formula, symmetry, case, theory, remark, result, expt.
BiVO4, Pbcn, (010) surface, "band alignment (HSE06, as a correction to r²SCAN)", -, barrier for electrons from cubic SiC by HSE06 -0.03 eV; barrier for holes from cubic SiC by HSE06 1.72 eV; limiting barrier from cubic SiC by HSE06 at the most stable face -0.03 eV, -
perovskite YVO3 (121), "Pnma, no. 62", -, "PET-MAD, on structures that it relaxed and DFT didn't", "on (121), with the saddle 0.93 eV below the gas", "barrier to splitting gaseous H2O by a learned potential, which relaxed the structures 0.00 eV", -
YSb3S6, "P21/m, no. 11", -, G0W0 with spin-orbit coupling, -, calculated band gap 1.63 eV, -
AcSnO, "P4/nmm, no. 129", -, DFT-r2SCAN, -, magnetic moment 0.00 μB/atom, -
magnesium tetraboride (MgB4), "Pnma, no. 62", -, DD-r²SCANH, -, excess of the least direct gap over the band gap by DD-r2SCANH 0.44 eV, -
Cr5S8, C2/m, -, DFT-r2SCAN, -, elongation of the equilibrium shape 1.33; flatness of the equilibrium shape 1.02; share of the equilibrium shape on its main form of face 63 %; mean surface energy of the equilibrium shape 0.61 J/m²; formation energy of a 5 nm particle -0.882 eV per atom; sphericity of the equilibrium shape 0.85, -
Cr47MnC48, "P-62m, no. 189", -, DFT-r2SCAN, -, calculated band gap 0.00 eV, -
Ti3VN4 (100), "Pm-3m, no. 221", -, DFT-r2SCAN, -, surface energy 1.51 J/m2, -
CaFe4B4 (110), "P42/n, no. 86", -, RPBE, -, adsorption energy of O by RPBE -1.598 eV, -
2H-silver indium oxide, -, -, DFT-r2SCAN, -, formation energy -1.25 eV/atom, -
PbBi2S4, Pnma, neutral Bi vacancy, r²SCAN+rVV10, -, change of the net moment by a vacancy 1 μB, -
ZrGe2O6, C2/c, -, "G0W0@r²SCAN, before the exciton", -, "calculated band gap by G0W0, before the exciton 6.99 eV", -
ilmenite-type magnesium metagermanate, -, -, DFT-HSE06, -, calculated least direct gap 6.04 eV; calculated band gap with spin-orbit coupling 5.91 eV, "MgGeO3 (Pbca): optical gap = 5.68 eV (polycrystal, 295 K, diffuse reflectance)"
Sr2Rh3As3, "Immm, no. 71", -, DFT-r2SCAN, -, volume 20.1 Å³/atom, -
Ho2Ni3Ir, "R-3m, no. 166", -, DFT-r2SCAN, -, formation energy -0.61 eV/atom, -
Ba3CdGa, Cmcm, -, r²SCAN+rVV10, -, shear modulus 11 GPa; Young's modulus 28 GPa, -